DFT results

Q: What does DFT-PBEsol give for Ti₃NbSi₂Ge₂ [Pmmm] (uniaxial [010] strain of +1.5%)?
A: The V/N is 15.3 Å³/atom.

Task: estimate the PBE+D3(BJ) result for InCuO₂ [P3m1] (uniaxial [0001] strain of +3%).
Answer: V/N 14.4 Å³/atom
In experiments on unstrained InCuO2 (R-3m), the volume is 13.60 Å³/atom (diffraction).

Q: What does MACE-MPA-0 (machine-learned potential) give for La2FeAlO6 [Fm-3m]?
A: The V/N is 11.6 Å³/atom.

Q: What does DFT-PBE give for defect chalcopyrite In₂CdSe₄?
A: The V/N is 30.1 Å³/atom.

Q: What does DFT-PBE give for Sr2ZrRuO6 [P4/mmm] (at 8 GPa)?
A: The V/N is 12.9 Å³/atom.

Task: estimate the PET-OMat-S (machine-learned potential) result for RhHfGe [P6̄2m].
Answer: V/N 16.6 Å³/atom

Task: estimate the DFT-PBE result for InKS₂ [R3̄m].
Answer: V/N 24.7 Å³/atom
In the lab, InKS2 (C2/c) shows a volume of 27.91 Å³/atom (diffraction).

Q: What does DFT-PBEsol give for MoWN₂ [P3m1]?
A: The V/N is 9.9 Å³/atom.